Computed values

crystal, symmetry, case, measured, theory, remark, theoretical E_gap [eV]
Mo5S6Se4, Cm, "sheet, 2 layers", -, r²SCAN+D3(BJ)-ATM, -, 1.26
YHfIr2(110) surface, #123, 9.1 Å film, -, WC, -, 0.00
Nb2WMo(110) surface, #123, 4.5 Å film, -, BEEF-vdW, -, 0.00
ZrNb3Al2C2(11-20) surface, #156, 6.3 Å film, -, HSE, -, 0.00
GaP (gallium phosphide), #136, "(001) surface plane, 7.7 Å film", bulk GaP (F-43m): band gap = 2.26 eV (300 K), HSE12, -, 2.49
CoCu2Al4(010) surface, #8, 4.1 Å film, -, HISS, -, 0.00
VOF3 (vanadium(V) oxyfluoride), #36, -, -, r²SCAN+D3(BJ), -, 3.70
ThIrBi, -, "thin film exposing the (110) face, about 7 Å thick, with Sc for the outermost Th", -, HSEsol, -, 0.00
IrRhGe4, I41/amd, "(110) surface, 6.2 Å film", -, rVV10, -, 0.00
Zr2SSeTe2, #6, "2D slab, 3 layers", -, HSE06+D3(BJ), doubtful, 0.29
TiNb2Mo2Co, I4/mmm, -, -, HISS, -, 0.00
Al5InGa2Sb4As4, #1, -, -, DFT-LDA, doubtful: the gap is so narrow that the bands may be crossed or inverted, 0.10